First-principles data

According to revPBE, fluorite CaF2 (remark: without LO-TO splitting) has a highest zone-center phonon frequency of 292 cm⁻¹. Experimentally, CaF2 (Fm-3m) has a highest zone-centre phonon of 323 cm⁻¹ (fluorite, single crystal, 300 K, Raman spectroscopy).

According to HSEsol, orthorhombic BaEr2ZnO5 (space group Pnma, no. 62) has a volume of 13 Å³ per atom. In experiments on it, the volume is 13.61 Å³/atom (diffraction).

According to B3LYP, tetragonal Zn3P2S8 (space group P-4n2, no. 118) has a calculated least direct gap of 3.68 eV. In experiments on Zn3P2S8 (P-4n2), the band gap is 3.12 eV (optical).

According to DFT-PBEsol, tetragonal LiGdF4 (space group I41/a, no. 88) has a bulk modulus of 81 GPa. Measurements on it find a bulk modulus of 76 GPa (Birch-Murnaghan fit).

According to r2SCAN+D3, hexagonal close-packed Tc has a lattice constant a of 2.726 Å and a lattice constant c of 4.365 Å. Experiment gives Tc (P63/mmc) a = 2.741, c = 4.397 Å (hcp).

According to vdW-DF-cx, zircon-type LuVO4 (space group I41/amd, no. 141) has a formation energy of -3.1 eV per atom.

At the DFT-PBEsol level, chalcopyrite AgInSe2 (space group I-42d) shows a formation energy of -0.4 eV per atom. Measurements on it find a formation enthalpy of -241.8 kJ/mol.

According to DFT-HSE06, rhombohedral AsI3 (space group R-3, no. 148) (after r2SCAN+rVV10 structural relaxation) has a calculated band gap of 2.8 eV. In the lab, it shows a band gap of 2.08 eV (293 K, indirect, optical absorption).

At the revPBE+D3 level, hexagonal Ti2Ga (space group P63/mmc, no. 194) shows a net magnetic moment of 0.0 μB per atom.

At the PBE0 level, fluorite-type SrF2 shows a volume of 16 Å³ per atom. Experiment gives it a volume of 15.54 Å³/atom (diffraction).

At the DFT-PBEsol level, hexagonal Mn3Sn (space group P63/mmc, no. 194) (remark: in its own antiferromagnetic order) shows a net magnetic moment of 0.0 μB per atom.

According to r2SCAN0, cubic C (space group Fd-3m, no. 227) (r2SCAN-optimized structure) has a calculated least direct gap of 7.85 eV. When it is measured, the smallest direct gap is 7.3 eV (ultraviolet reflectance with Kramers-Kronig analysis).